First-principles data

Within SevenNet-0 (machine-learned potential), Zr6PtZn (Pm-3) is found to have a lowest optical phonon at the zone centre (negative if imaginary) of 50.22 cm⁻¹.

Bi3SbTe6 (Pm) was studied in GFN1-xTB (tight binding), where its volume equals 30 Å³/atom.

Within DFT (PBE), NbV2O6 (P-3m1) (with the lattice vectors of NbZr2O6) is found to have a net magnetic moment of 0.3 μB/atom.

SnC3O8 (C2/m) was studied in PBE0@PBE, where its theoretical band gap equals 3.2 eV.

spinel MgSc2S4 was studied in DFT (r2SCAN), where its mean electron effective mass equals 0.56 m_e.

Within DFT (r2SCAN), Hf8C5 (R-3m) (remark: doubtful: the average over energy may be far from the value at the Fermi level itself, and can even change the other way) is found to have a density of states within about 0.4 eV of the Fermi level of 0.366 states/eV per atom.

BiAlO3 (R3m) was studied in mBJ, where its hole mass (harmonic mean over directions) equals 1.528 m_e.

normal spinel CoGa2O4 was studied in vdW-DF-cx, where its net magnetic moment equals 0.0 μB/atom.

SnSiO4 (C2221) (+1% biaxial strain in the (001) plane) was studied in DFT (PBEsol) (remark: doubtful), where its hole mass (harmonic mean over directions) equals 3.831 m_e.

Within rVV10, In2NP (P-3m1) is found to have a formation energy of 0.4 eV/atom.

ordered In0.5Al0.5N (I-42d) was studied in DFT (PBE), where its energy relative to the Pmc21 structure equals -5.15 meV/atom.

Within PBE+D3(BJ), ZrSn3S2Se6 (P3m1) is found to have a volume of 25 Å³/atom.

As measured, TeBr2 (phase not stated) at ambient pressure has a density of 5.24 g/cm³. Within r2SCAN+D3(BJ), TeBr2 (P42/mnm) (at 1 GPa) is found to have a lattice constant a of 7.817 Å, a lattice constant c of 3.790 Å, a density of 4.122 g/cm³, a mean distance to the nearest neighbour of 2.772 Å, a shortest distance from Te to its first shell of neighbours of 2.772 Å and a longest distance from Te to its first shell of neighbours of 2.772 Å.

Within DFT (r2SCAN), Pt2Ni6GeSi7 (Pm) is found to have a density of states within about 0.4 eV of the Fermi level of 0.279 states/eV per atom.

WMoS2Se2 (P-6m2) was studied in r2SCAN+D3(BJ)-ATM (remark: without LO-TO splitting), where its highest zone-center phonon frequency equals 429 cm-1.

SnPb7 (Pmm2) was studied in revTPSS (remark: doubtful: it includes the strain energy of another functional's geometry), where its formation energy equals 0.4 eV/atom.

RuCu2 (Fm-3m) was studied in DFT (PBE), where its elastic constant C11 equals 125.6 GPa, its elastic constant C12 equals 121.3 GPa, its elastic constant C44 equals -5.12 GPa and its largest spin moment on one atom equals 1.436 μB.

Within rSCAN, H (Cmmm) (under +1.5% shear between [010] and [100]) is found to have a mean electron effective mass of 0.79 m_e.

Within MACE-MPA-0 (machine-learned potential), NbCrCSi (Pmm2) is found to have a shear modulus (Hill average) of 63.75 GPa, a Young's modulus (Hill average) of 174.1 GPa, a Poisson's ratio (Hill average) of 0.365, a longitudinal speed of sound in a polycrystal of 6.903 km/s, a transverse speed of sound in a polycrystal of 3.180 km/s and an elastic Debye temperature of 463.6 K.

Within PBE+D3(BJ), Mo2VReS8 (P-6m2) is found to have a lattice constant a of 3.151 Å, a lattice constant c of 23.69 Å, a density of 5.586 g/cm³ and a mean distance to the nearest neighbour of 2.383 Å.

Experimentally, unstrained Si3N4 (P63/m) has a volume of 10.40 Å³/atom (295 K, diffraction). Within non-SCC DFTB (tight binding), beta-Si3N4 (+0.5% uniaxial deformation along [0001]) is found to have a volume of 10 Å³/atom.

When MgSiO3 (orthorhombic distorted perovskite, Pnma) is measured, the bulk modulus is 251 GPa (single crystal, 300 K, single-crystal XRD in DAC). MgSiO3 (R32) was studied in DFT (PBEsol), where its bulk modulus equals 216 GPa.

Within r2SCAN+D3(BJ), Ag3Cu3Sn2 (Pm) is found to have a volume of 16 Å³/atom.

AgInAsCl (I2_12_12_1) was studied in DFT (PBEsol) (remark: without LO-TO splitting), where its highest zone-center phonon frequency equals 250 cm-1.

Within DFT-LDA, CrCoAs (P4/nmm) (+1.5% isotropic strain within the (001) plane) is found to have a net magnetic moment of 0.6 μB/atom.

Within DFT (PBEsol), NaPdCdGa2 (P4/nmm) (with the lattice vectors of SrPdCdGa2) is found to have a mean distance to the nearest neighbour of 2.715 Å and a mean distance from the Na site to its 17 nearest neighbours of 3.447 Å.

LaOF (F-43m) was studied in r2SCAN+rVV10, where its bulk modulus equals 133 GPa.

Within DFT (PBEsol), MnGa2GeO6 (P-6m2) is found to have a density of states within about 0.2 eV of the Fermi level of 0.153 states/eV per atom, a spin polarisation near the Fermi level of 24.63 % and a largest spin moment on one atom of 3.924 μB.

Within DFT (PBEsol), ordered Sn0.5Ge0.125Si0.375 (Pmm2) (-1.2% isotropic strain within the (010) plane) is found to have a volume of 27 Å³/atom.

Within EAM (force field), TiWCo6 (P4/mmm) (+0.75% biaxial strain in the (001) plane) is found to have an energy relative to the unstrained cell of 0.119 meV/atom and a mean in-plane stress, positive in tension of 0.168 GPa.

NiSb2 (Pnnm) (+1.6% biaxial strain in the (010) plane, other dimensions held) was studied in DFT (r2SCAN), where its density of states within about 0.2 eV of the Fermi level equals 0.395 states/eV per atom, its energy relative to the unstrained cell equals 7.413 meV/atom and its mean in-plane stress, positive in tension equals 3.344 GPa.

CdZnSe2 (P-4m2) (+2% biaxial strain in the (001) plane) was studied in DFT (r2SCAN), where its strain normal to the (001) plane equals -2.633 %.